Calculated properties

crystal	symmetry	system	observed	theory	mean atomic volume [A^3/atom]
CaH<sub>2</sub>O<sub>2</sub>	P-3m1	-	volume = 10.96 Å³/atom (298 K, diffraction)	rVV10	10.8
Sb4SSeTe4	R3m, no. 160	-	-	rev-vdW-DF2	30.1
HgAlInSe<sub>2</sub>Te<sub>2</sub>	C2	-	-	MACE-MPA-0+D3(BJ) (machine-learned potential)	30.4
Ta<sub>7</sub>Co<sub>6</sub> μ phase	-	ε<sub>biax</sub> = +0.5% in the (0001) plane	-	r2SCAN meta-GGA	14.2
HfAuF<sub>6</sub>	Fm-3m	-	-	DFT (PBEsol)	19.2
alpha-cristobalite GeO<sub>2</sub>	P4<sub>1</sub>2<sub>1</sub>2	-	GeO2 (P42/mnm): volume = 9.22 Å³/atom (diffraction)	HSE06 hybrid DFT	15.6
RbKP<sub>6</sub>	I422	-	-	HSE06 hybrid DFT	33.7
H<sub>2</sub>Pb<sub>2</sub>O<sub>3</sub>	P-3m1	-	-	r2SCAN+rVV10	14.4